First-principles data

| Formula | Symmetry | Case | measured | Method | Result |
|---|---|---|---|---|---|
| CsK2Bi | Fm-3m | - | - | r2SCAN meta-GGA | density 4.106 g/cm3; mean nearest-neighbour (NN) spacing 3.807 angstrom; lattice parameter a 8.792 angstrom; average distance from the Bi site to its 8 nearest neighbors 3.807 angstrom |
| GaAl$_2$N$_3$ (gallium aluminum nitride) | #44 | under 12 GPa | GaAl2N3 (alloy, P63mc): refractive index = 2.174 (film, in the basal plane, prism coupling at 632.8 nm) | HSE06+BSE | index of refraction at 589 nm (excitons included) 2.264 |